Computed values

GLLB-SC predicts that β-lithium antimonide (+1.8% [001]/[110] shear strain) has a reciprocal of the direction-averaged inverse hole effective mass of 0.314 m_0. DFT-PBEsol gives fcc barium a calculated density of 3.918 g/cm^3, an average nearest-neighbor distance of 4.350 angstrom, an a of 6.152 angstrom and an average nearest-neighbor distance at the 12-coordinate Ba site of 4.350 angstrom. Experiment gives Ba (Im-3m) a density of 3.59 g/cm³. DFT-PBEsol predicts that Ba2CuO2I (R-3m) has a calculated density of 5.127 g/cm^3, an average nearest-neighbor distance of 2.348 angstrom, an a of 4.291 angstrom, a c lattice constant of 30.29 angstrom and an average nearest-neighbor distance at the 6-coordinate I site of 3.591 angstrom. PET-MAD-S 1.6+D3(BJ) (machine-learned potential) gives ordered AlSb0.5P0.5 (P-4m2) a lattice thermal conductivity (κxx + κyy + κzz)/3 at 300 K of 40.54 W/m-K, a lattice thermal conductivity κ⊥ (normal to c) at 300 K of 43.01 W/m-K, a κL along the c axis at 300 K of 35.60 W/m-K and an isotropic average of the lattice thermal conductivity tensor at 300 K in the absence of isotopic disorder of 41.59 W/m-K. DFT-PBEsol predicts that NbCuRhAl (P4mm) has a mean atomic volume of 14.0 Å^3/atom. DFT-PBEsol gives CaAl2Si2-type BaCd2As2 (P-3m1) an elastic stiffness c33 of 85.36 GPa, an elastic stiffness c44 of 23.78 GPa, a ν (Hill average) of 0.268, an isotropic aggregate VP of 3.753 km s⁻¹, a shear sound speed (polycrystalline) of 2.113 km s⁻¹ and a Debye characteristic temperature from elastic data of 233.9 K. PBE0 predicts that delafossite copper scandium oxide (R-3m) has a calculated bandgap energy of 4.35 eV. Measurements on it find an optical gap of 3.88 eV (3-layer polytype, powder, UV-vis absorption spectra). MACE-MPA-0 (machine-learned potential) gives B2 YZn (+3% [001] uniaxial strain) a mean atomic volume of 23.1 Å^3/atom. In experiments on unstrained YZn (Pm-3m), the volume is 22.56 Å³/atom (diffraction). DFT-PBEsol predicts that face-centered tetragonal indium (+1.2% [100] uniaxial strain) has a calculated density of 7.450 g/cm^3. Measurements on unstrained In (distorted ccp, I4/mmm) find a density of 7.31 g/cm³. DFT-r2SCAN predicts that bcc tantalum has a bulk modulus B of 203 GPa. As measured, it has a bulk modulus of 192 GPa (bcc, Vinet fit, Ar pressure medium, high-pressure XRD). Stillinger-Weber (force field) predicts that CdHgSSe (P3m1) has a mean atomic volume of 26.4 Å^3/atom. MACE-MPA-0 (machine-learned potential) gives 3R-CuRhO2 a mean atomic volume of 12.3 Å^3/atom. Experiment gives CuRhO2 (R-3m) a volume of 11.71 Å³/atom (diffraction). DFT-r2SCAN gives sederholmite (nickel selenide) a mean atomic volume of 15.2 Å^3/atom. Measurements on it find a volume of 15.55 Å³/atom (diffraction). DFT (LDA) predicts that delafossite LaCuO2 (R-3m) has a mean atomic volume of 17.3 Å^3/atom. Measurements on LaCuO2 (R-3m) find a volume of 18.10 Å³/atom (diffraction). DFT-PBEsol predicts that ordered Mg0.75Zn0.25O (Pm-3m) (-3% (001) biaxial strain) has an average electron effective mass of 0.29 m_0. DFT-r2SCAN gives dibarium nitride (R-3m) (+2.4% biaxial strain parallel to (0001), zero out-of-plane strain) an in-plane ρ0 × λ (⊥ c) of 29.82 10⁻¹⁶ Ω m², a ρ0λ along c of 763.2 10⁻¹⁶ Ω m², an E_strained − E_unstrained of 7.938 meV per atom and an average of the two in-plane principal stresses (tension taken as positive) of 1.506 GPa. DFT-r2SCAN gives TaMo (Pm-3m) an electronic density of states near the Fermi level (within about 0.2 eV) of 0.607 states/eV per atom, an average band velocity magnitude at EF of 7.717 10⁵ m/s, an intraband plasma frequency ωp (isotropic average) of 8.040 eV and a directionally averaged resistivity–mean free path product of 6.924 10⁻¹⁶ Ω m². DFT-PBEsol predicts that NaIn2 (Fd-3m) has a bulk resistivity at room temperature of 27.5 μΩ·cm. DFT-PBE predicts that SrCd2Sb2 (P-3m1) has a formation energy per atom of -0.51 eV per atom. PET-OMat-S (machine-learned potential) predicts that tetragonal silicon disulfide (-4.5% (001) biaxial strain) has an E_strained − E_unstrained of 6.997 meV per atom and an average of the two in-plane principal stresses (tension taken as positive) of -1.053 GPa. r²SCANh predicts that CaZn2As2 (P-3m1) has a calculated bandgap energy of 1.48 eV. PBE+D3(BJ) gives 3C-silicon carbide (F-43m) (ε = +2% along [110], all other strain components zero) (remark: doubtful: the result may have an error that comes from the set-up or the analysis) an average electron effective mass of 0.29 m_0. As measured, unstrained SiC (zincblende, F-43m) has an electron mass of 0.31 m_e. WC predicts that LiCdP (F-43m) (fixed LiZnP cell) has a softest optical mode frequency at q = 0 (negative if unstable) of 282.6 1/cm. DFT-PBEsol predicts that Nb3Sb (Pm-3n) (-2.4% uniaxial strain along [001]) has a phonon-limited basal-plane resistivity at 300 K of 59.74 μΩ·cm, a ρph(300 K) along c of 53.79 μΩ·cm, a λ of 0.322 and a mean free path le of conduction electrons at 300 K of 6.301 nm. Measurements on unstrained Nb3Sb (Pm-3n) find a resistivity of 70 μΩ cm (single crystal, 295 K, spot-welded leads) and an electron–phonon coupling constant of 0.3 (polycrystal, by McMillan's formula, McMillan equation).